Calculated properties

1. C6H2Ga2Cl2O4 in P-1, +1.6% strain along [100], no Poisson relaxation: DFT-LDA computed min. direct gap 1.357 eV
2. Rb3ClBr2 in P-3m1, at the lattice parameters of Cs3ClBr2: HSE06 hybrid DFT computed min. direct gap 5.079 eV, polycrystalline shear modulus in the Voigt-Reuss-Hill approximation 4.52 GPa, Young's modulus E in the Hill approximation 10.58 GPa, elastic stiffness c11 11.59 GPa, elastic stiffness c12 2.53 GPa, elastic stiffness c13 1.96 GPa
3. C4H10 in P21/c, at 3 GPa: mTASK computed min. direct gap 12.08 eV
4. Cu2NbVO6 in R3: r2SCAN meta-GGA computed min. direct gap 0.856 eV
5. ordered GaCl0.5Br2.5 in Pm: GW (G0W0 from r2SCAN) (remark: doubtful: differences from other cells or methods may come from unequal k-meshes, smearings or other settings) computed min. direct gap 6.494 eV
6. Ta2O5 (tantalum pentoxide) in C2/m, applied [001]–[010] shear of +1.5%: DFT (PBEsol) computed min. direct gap 3.291 eV; vs experiment: unstrained Ta2O5 (Amm2): band gap 4.0 eV (powder, diffuse reflectance)
7. In5AlAs4Sb2 in Pmm2, applied [010]–[100] shear of +3.6%: TM (remark: doubtful: the gap is so narrow that the bands may be crossed or inverted) computed min. direct gap 0.042 eV
8. Pb2LaTaO6 in R-3: DFT (PBEsol) computed min. direct gap 2.746 eV
9. In2Al4P5Sb in P3m1, +1.5% biaxial (10-10) strain at constant perpendicular cell length: DFT (PBEsol) computed min. direct gap 0.348 eV
10. CdSn4Se5 in I4/mmm: HSE06 hybrid DFT (remark: doubtful) computed min. direct gap 0.610 eV
11. hexagonal Al4SiC4: WC computed min. direct gap 1.719 eV; vs experiment: smallest direct gap 3.2 eV (hexagonal wurtzite-type Al4SiC4, phase modulated spectroscopic ellipsometry)
12. SO2 (sulfur dioxide) in Aea2, at 3 GPa: HSE12s computed min. direct gap 5.099 eV, harmonic average of the effective mass of holes over crystal directions 1.548 m0
13. AuInS2 in P42/m, +1% (001) biaxial strain: r2SCANh computed min. direct gap 4.122 eV
14. Xe (xenon) in P63/mmc: DD-r2SCANH computed min. direct gap 10.01 eV; vs experiment: Xe (fcc, Fm-3m): band gap 9.3 eV
15. BaZnGe2O6 in R-3, at the lattice parameters of SrZnGe2O6: DSH computed min. direct gap 7.266 eV
16. Sr2MgSO6 in Fm-3m: DFT (PBEsol) computed min. direct gap 2.226 eV
17. Rb2AgCoCl6 in P-3m1: HSE06 hybrid DFT computed min. direct gap 2.457 eV
18. Pb2TiO4 in I4/mmm: HSE03 computed min. direct gap 2.462 eV
19. CdTeMoO6 in P21212, at the lattice parameters of CoTeMoO6: r2SCAN+rVV10 computed min. direct gap 3.258 eV; vs experiment: unstrained CdTeMoO6 (tetragonal, P-421m): band gap 3.59 eV
20. LaYO3 (lanthanum yttrium oxide) in R-3, at 6 GPa: r2SCAN meta-GGA computed min. direct gap 4.896 eV
21. In5AlP5As in P3m1: TM computed min. direct gap 0.696 eV
22. Al2SnTe in I-42d, at the lattice parameters of Al2SnSe: DD-r2SCANH computed min. direct gap 1.610 eV
23. ordered Mg0.5Zn0.5O in I-42d: DD-RSH-CAM computed min. direct gap 5.357 eV; vs experiment: Mg0.5Zn0.5O (alloy, P63mc): band gap 4.5 eV (film)
24. monoclinic copper germanium sulfide in Cc, -3% (100) biaxial strain: r2SCAN meta-GGA computed min. direct gap 0.621 eV; vs experiment: unstrained Cu2GeS3 (Cc): band gap 1.65 eV (powder, 295 K, quantum-efficiency edge)
25. AlSiO3 in P-31m, +1% strain applied along the [1-100] axis: TASK computed min. direct gap 7.172 eV
26. TlAu2PO4 in I-42m: HSE06 hybrid DFT computed min. direct gap 2.077 eV, median of the optical transition energies 7.324 eV
27. rock-salt thallium chloride, +2% (110) biaxial strain: AM05 computed min. direct gap 2.482 eV; vs experiment: unstrained TlCl (Pm-3m): smallest direct gap 3.42 eV
28. Cs2SrTe2O8 in R-3m, on the lattice of Cs2SrSe2O8: DFT-LDA computed min. direct gap 2.918 eV
29. ordered Si0.5Sn0.5 in I-4, +1.6% (001) biaxial strain: M05-2X computed min. direct gap 3.050 eV
30. Pb3Be2S5 in R3m: rev-vdW-DF2 computed min. direct gap 1.251 eV
31. C12H16CdN2S8 in C2/m, -0.8% (010) biaxial strain: HSE06+D3(BJ) computed min. direct gap 2.372 eV
32. KLiNb2S6 in R3: DD-r2SCANH computed min. direct gap 2.192 eV